Calculated properties

## Ir₂RhAl₃ in Cmmm, (001) biaxial strain, ε = +1%
LDA results
density of states within about 0.2 eV of the Fermi level: 0.364 states/eV per atom

## TaNbSiGe in Pmm2
HSE03 results
density of states within about 0.2 eV of the Fermi level: 0.340 states/eV per atom
mean Fermi velocity: 6.642 10⁵ m/s
shear modulus (Hill average): 65.60 GPa
Young's modulus (Hill average): 175.5 GPa
Poisson's ratio (Hill average): 0.338
longitudinal speed of sound in a polycrystal: 5.297 km/s

## SrPbTeO₆ in P312
r²SCAN+rVV10 results
hole mass (harmonic mean over directions): 4.418 m_e

## KLiMg₂Bi₂ in P4mm
r²SCANh results
calculated band gap: 1.22 eV

## CaLa₂Hg₃ in P4/mmm
HISS results
volume: 29.4 Å³/atom

## Cu2InMnSe4 in I-42m
PET-OMat-S (machine-learned potential) results
shear modulus (Hill average): 15.53 GPa
Young's modulus (Hill average): 42.66 GPa
elastic constant C11: 68.60 GPa
elastic constant C12: 50.72 GPa
elastic constant C13: 49.72 GPa
elastic constant C33: 67.68 GPa

## Sr₃In₂O₅Se in P4/mmm
HSE12s results
bulk modulus: 91 GPa

## Eu₃InO in Pm3̄m
SevenNet-0 (machine-learned potential) results
lowest optical phonon at the zone centre (negative if imaginary): 14.89 cm⁻¹

## ZnBe₄S₂Se₃ in Imm2
PBEsol results
remark: doubtful
hole mass (harmonic mean over directions): 0.462 m_e

## Cd₄ZnS₃Te₂ in R3m
HISS+SOC results
electron effective mass: 0.15 m_e

## Al₂B₃P₄Sb in R3m
HSE06 results
remark: without LO-TO splitting
highest zone-center phonon: 777 cm-1

## In₂GeSb₂Te₇ in P3̄m1
rVV10 results
shear modulus (Hill average): 14.29 GPa
Young's modulus (Hill average): 37.72 GPa
elastic constant C11: 62.69 GPa
elastic constant C12: 26.77 GPa
elastic constant C13: 24.58 GPa
elastic constant C33: 43.43 GPa

## GaNbO₄ in I4̄m2
PET-OMat-S+D3(BJ) (machine-learned potential) results
volume: 12.6 Å³/atom
lab value: GaNbO4 (C2): volume = 12.59 Å³/atom (diffraction)

## ZnCd₂HgS₃Se in Pm
PBEsol results
longitudinal speed of sound in a polycrystal: 3.877 km/s
transverse speed of sound in a polycrystal: 1.820 km/s
elastic Debye temperature: 210.9 K

## CsZnAs in C2/m
mBJ results
remark: doubtful
hole mass (harmonic mean over directions): 0.401 m_e

## Ba₂SrAs₂ in P3̄m1, (0001) biaxial strain, ε = -1.5%
HSE06 results
volume: 36.2 Å³/atom

## Ge₂Si₃C₂ in R3m, at 4 GPa
r²SCAN+SOC results
density of states within about 0.4 eV of the Fermi level: 0.136 states/eV per atom

## Mg₃Nb₂O₈ in C2/m
LDA results
volume: 11.5 Å³/atom

## HfCuPd₃Zn in R3m
LDA results
density of states within about 0.2 eV of the Fermi level: 0.509 states/eV per atom

## HfNbCN in R3m
HSE06 results
density of states within about 0.2 eV of the Fermi level: 0.280 states/eV per atom
mean Fermi velocity: 7.619 10⁵ m/s

## MnFePt in Imm2, on the lattice of MnFeNi
PBEsol results
remark: doubtful
magnetic moment: 0.09 μB/atom

## Ba2TiMnSe6 in P-3m1, +0.75% biaxial strain in the (0001) plane
PBEsol results
remark: not the ground state; without LO-TO splitting
highest zone-center phonon: 290 cm-1

## Ag₃RbS₂ in P4̄m2, at 0.5 GPa
LAK results
calculated band gap: 0.00 eV

## Ba₂Sb₂O₇ in Imma
SevenNet-l3i5 (machine-learned potential) results
remark: without LO-TO splitting
highest zone-center phonon: 696 cm-1